Simulation summary

| Compound | Symmetry | Case | Functional | Remark | Electron affinity [eV] | measured |
|---|---|---|---|---|---|---|
| ordered InSe0.5S0.5 | - | Se-site P in a sheet, 1 in 9 | HSE06@PBE | doubtful | 5.46 | - |
| monoclinic ordered PbS0.8Se0.2 (100) | C2/m, monoclinic | 12.3 Å film | revTPSS | - | 3.75 | - |
| Ge3H | - | sheet, with Br for the outermost H | PBE+D2 | - | 5.14 | - |
| trigonal Ga3Sc2AlN6 (10-10) | P31m, trigonal | 4.9 Å film | GGA-PBE | - | 2.71 | - |
| Ga2O3 | - | (100) film, about 12 Å thick, with In for the outermost Ga | GGA-PBEsol | - | 4.64 | - |
| tetragonal ordered Sc0.5Al0.5N (110) | P4/mmm, tetragonal | 8.6 Å film | DFT-LDA | - | 2.67 | - |
| trigonal InAlSeTe | P3m1, trigonal | sheet, 2 layers | optB88-vdW | doubtful | 4.39 | - |
| rhombohedral InAlPAs (11-20) | R3m, rhombohedral | 8.1 Å film | DFT-LDA | - | 4.29 | - |
| LaGaO3 | - | (100) film, about 8 Å thick | SCAN | - | 3.13 | - |
| SiO2 | Pna21 | (010) surface, 10.7 Å film | GGA-PBEsol | - | 4.52 | SiO2 (phase not stated): electron affinity 0.9 eV |
| hexagonal InS | P-6m2, hexagonal | sheet, 1 layer | DFT-LDA | - | 4.89 | - |
| tetragonal ordered PbS0.5Se0.5 (110) | P4/mmm, tetragonal | 12.0 Å film | HSEsol | - | 3.39 | - |
| GaNbO4 | C2/m | (110) surface, 3.6 Å film | r²SCAN | - | 3.87 | - |
| GeBiSbTe4 | - | sheet | GGA-PBEsol | - | 4.29 | - |
| GeTe | - | (10-10) film, about 7 Å thick, with Se for the outermost Te | GGA-PBE | - | 4.50 | - |
| orthorhombic NaCoF4 (010) | Cmmm, orthorhombic | 7.1 Å film | PBEsol+U | - | 6.43 | - |
| trigonal Zn3SeTe2 (11-20) | P3m1, trigonal | 8.5 Å film | PBEsol+D3 | - | 3.49 | - |
| Al3P2As | Imm2 | (100) surface, 5.8 Å film | revPBE+D3(BJ) | - | 4.90 | - |
| monoclinic ordered Hf0.5Zr0.5O2 (010) | P2_1/m, monoclinic | 7.1 Å film | PW91 | - | 2.34 | - |
| trigonal HfSSe | P3m1, trigonal | sheet, 2 layers | DFT-LDA | doubtful | 5.29 | - |
| monoclinic BaSeS (010) | Cc, monoclinic | 4.8 Å film | PBE+D3(BJ) | - | 3.83 | - |
| monoclinic ordered GaSe0.75S0.25 | Cm, monoclinic | sheet, 4 layers | DFT-LDA | doubtful | 4.09 | - |
| orthorhombic Ge2PBr | Pmn2_1, orthorhombic | sheet, 2 layers | DFT-LDA | - | 4.60 | - |
| ordered AlTe0.5Se0.5 | - | sheet | GGA-PBEsol | doubtful | 3.73 | - |
| Al5GaSb6 | Cm | (010) surface, 13.2 Å film | vdW-DF2 | - | 3.87 | - |
| antifluorite Li2Se (111) | - | 13.7 Å film | PBEsol+D3(BJ) | - | 1.05 | - |
| SrMg2CO | - | (11-20) film, about 8 Å thick (on the ordered crystal's own axes), with Pb for the outermost Sr | HSE | - | 3.14 | - |
| orthorhombic RbO (100) | Immm, orthorhombic | 8.3 Å film | r²SCAN | - | 0.55 | - |
| orthorhombic Hg2GeO4 | Fddd, orthorhombic | sheet, 2 layers | PBE+D3 | - | 4.49 | - |
| BaTe | - | (110) film, about 10 Å thick, with Sr for the outermost Ba | WC | - | 1.97 | - |
| monoclinic ordered InTe0.5Se0.5 | Cm, monoclinic | sheet, 1 layer | HSE06@PBE | - | 3.96 | - |
| sphalerite (ZnS) | - | (110) surface, 5.7 Å film | rev-vdW-DF2 | - | 3.84 | electron affinity 3.8 eV ((110) face, photoemission ionisation energy minus band gap) |